DFT results

Cu3As [P6_322]
functional: LDA
volume: 14.2 A^3/atom
experiment: Cu3As (P-3c1): volume = 13.48 Å³/atom (diffraction)

Zr2CSb [P63/mmc]
functional: LAK
volume: 18.6 A^3/atom

RbKCdS2 [I-4m2]
functional: HSE
volume: 31.5 A^3/atom

In2Ge2ScGaSe6 [C2]
functional: HSE
volume: 24.9 A^3/atom

Au2AgZn [P4/mmm], under an applied pressure of 4 GPa
functional: r²SCAN
volume: 16.0 A^3/atom

InGaS3 [Cmc2_1], -3% uniaxial strain parallel to [100]
functional: HSE06+D3(BJ)
volume: 21.2 A^3/atom

Ca2PtN2 [I4/mmm]
functional: r²SCAN+rVV10
volume: 15.9 A^3/atom

NaLi2GaI4 [I4/mmm]
functional: r²SCAN
volume: 31.6 A^3/atom

SnSTe [I2_12_12_1], -3% uniaxial strain parallel to [100]
functional: r²SCAN
volume: 34.8 A^3/atom

TiV2CN2 [Cm]
functional: HSE
volume: 9.0 A^3/atom

TaNi [P4/nmm], +1.5% biaxial strain parallel to (001)
functional: r²SCAN
volume: 14.5 A^3/atom

Hg2AtBr3 [Cm]
functional: rVV10
volume: 34.3 A^3/atom

Li2AcBSe4 [I-42m]
functional: r²SCAN+D3(BJ)-ATM
volume: 21.6 A^3/atom

Cu2HgGeSe2Te2 [Fmm2], -0.8% biaxial strain parallel to (010)
functional: LDA
volume: 24.7 A^3/atom

CsRb3K2As2 [P3m1], under an applied pressure of 1 GPa
functional: HISS
volume: 39.0 A^3/atom

Ag2HgSnS2Te2 [Fmm2]
functional: HSE
volume: 29.3 A^3/atom

In2Ga3NAs4 [R3m]
functional: SOGGA
volume: 21.9 A^3/atom

HfZrCTe [P63mc]
functional: OFR2
volume: 17.6 A^3/atom

InGa3P2Sb2 [Pm]
functional: r²SCAN
volume: 25.6 A^3/atom

MgNiP [I4/mmm]
functional: GGA-PBEsol
volume: 13.9 A^3/atom

BaAuZn2 [R-3m]
functional: HISS+SOC
volume: 25.5 A^3/atom

K2WO4 [Fd-3m]
functional: r²SCAN
volume: 17.6 A^3/atom
experiment: K2WO4 (C2/m): volume = 18.36 Å³/atom (diffraction)

ScAlN2 [R3m], +1% biaxial strain parallel to (0001)
functional: r²SCAN
volume: 12.6 A^3/atom

CsMg4PAs2 [P4/mmm], under an applied pressure of 4.5 GPa
functional: vdW-DF3-opt1
volume: 22.8 A^3/atom

CrWCu2Al2 [P4mm]
functional: HSE
volume: 13.3 A^3/atom

Sr2PdO4 [Cmmm]
functional: r²SCAN
volume: 16.7 A^3/atom

YInSc2Te2 [P4mm]
functional: r²SCAN
volume: 26.5 A^3/atom

BeS [P-3m1], -1% biaxial strain in the (0001) plane
functional: rVV10
volume: 15.6 A^3/atom

InNiBi [F-43m]
functional: GGA-PBEsol
volume: 21.3 A^3/atom

Ba3SeO6 [R-3]
functional: MACE-MPA-0+D3(BJ) (machine-learned potential)
volume: 16.1 A^3/atom

Zn2Cd2Se3Te [Pm]
functional: r²SCAN
volume: 27.2 A^3/atom

KAlTe2 [C2/c]
functional: GGA-PBEsol
volume: 35.4 A^3/atom